First-principles data

r²SCAN+rVV10 gives FeAgCs2Br6 in No. 164 a calculated E_gap of 0.59 eV. HSE06 gives CsHg4Cl5 in C2/m a calculated E_gap of 3.47 eV. HSE06 gives ordered ThSe1.5S0.5 in No. 4 a calculated E_gap of 2.40 eV. HSE06 gives Mg5Po3Te2 in Cmc21 a calculated E_gap of 2.44 eV. PBE gives FeTlCl4 in No. 40 a calculated E_gap of 1.52 eV. HSE06 gives Ra2BiO3I in P21/m a calculated E_gap of 4.37 eV. PBE gives VNa3S4 in No. 217 a calculated E_gap of 1.03 eV. In the lab, VNa3S4 (P-421c) shows an optical gap of 2.1 eV (roughly, at an unstated temperature, by diffuse reflectance, on a powder). HSE06 gives stephanite (Ag5SbS4) a calculated E_gap of 1.57 eV. When it is measured, the band gap is 1.62 eV (stephanite, powder, diffuse reflectance spectroscopy). r2SCAN predicts that MnRhIrGe in P4/nmm has a calculated E_gap of 0.00 eV. an optimally tuned hybrid with spin-orbit coupling gives Cu2BH3S4 in No. 1 a calculated E_gap of 3.79 eV. r²SCANh gives ZnNaAs in No. 129 a calculated E_gap of 1.45 eV. an optimally tuned hybrid predicts that NaCaP in F-43m has a calculated E_gap of 3.16 eV. HSE06 gives As2Te12Cl4 in No. 5 a calculated E_gap of 1.16 eV. HSE06 gives LiAuF4 in C2/m a calculated E_gap of 4.23 eV. HSE06 gives Ra2Sr(O2)3 in C2/m a calculated E_gap of 4.04 eV. PBE gives W3Li2O10 in No. 5 a calculated E_gap of 3.57 eV. PBE gives LiNaSiF6 in No. 216 a calculated E_gap of 7.31 eV. HSE06+D3 predicts that 2H delafossite AlAuO2 has a calculated E_gap of 1.93 eV. r2SCAN predicts that SnRbBr3 in No. 62 has a calculated E_gap of 1.30 eV. r2SCAN predicts that B2O3 in No. 145 has a calculated E_gap of 9.26 eV. Experiment gives B2O3 (phase not stated) a band gap of 9.0 eV. an optimally tuned hybrid with spin-orbit coupling gives MoCuKS4 in No. 82 a calculated E_gap of 2.19 eV. GW (G₀W₀@HSE06) gives rock-salt BaSe in Fm-3m (start: HSE06) a calculated E_gap of 3.80 eV. Measurements on it find a band gap of 3.42 eV (NaCl structure, 2 K, indirect, X-Gamma). HSE06 predicts that PdMnK2F6 in No. 14 has a calculated E_gap of 2.73 eV. HSE06 gives xenotime-type LuPO4 a calculated E_gap of 8.03 eV. In the lab, it shows a band gap of 8.27 eV (approximate).